{"compound": "rhombohedral IKO3", "method": "HSE06, corrected for spin-orbit coupling", "formation energy [eV/atom]": -0.8, "observed": "IKO3 (P1): formation enthalpy = -508 kJ/mol (298 K)"}
{"compound": "shandite Co3S2Sn2", "method": "DFT-r2SCAN", "cohesive energy [eV per atom]": 4.05}
{"compound": "NaVSi2O6", "space_group": "C2/c", "method": "LAK", "lattice constant a [Å]": 9.683, "lattice constant b [Å]": 8.739, "lattice constant c [Å]": 5.322, "cell angle β [degrees]": 106.89, "observed": "a = 9.634, b = 8.741, c = 5.296 Å (on the paper's own axes)"}
{"compound": "rock-salt EuS", "space_group": "Fm-3m", "method": "vdW-DF-cx", "elastic constant C33 [GPa]": 165, "elastic constant C44 [GPa]": 28.7, "elastic constant C66 [GPa]": 28.7, "observed": "C44 = 27.3 GPa (NaCl type, single crystal)"}
{"compound": "chalcopyrite CuAlS2", "space_group": "I-42d", "method": "optB86b-vdW", "volume [Å³/atom]": 18, "observed": "volume = 18.38 Å³/atom (diffraction)"}
{"compound": "YbIn3", "space_group": "Pm-3m", "method": "DFT-r2SCAN", "formation energy [eV/atom]": -0.5}
{"compound": "P2S6Sn", "space_group": "R3", "method": "r²SCAN+D3", "lattice constant a [Å]": 6.011, "lattice constant c [Å]": 19.471, "observed": "a = 5.999, c = 19.424 Å (layered rhombohedral R3, hexagonal setting)"}
{"compound": "Ca2H2Mg5O24Si8", "space_group": "C2/m", "method": "revPBE", "calculated least direct gap [eV]": 4.89}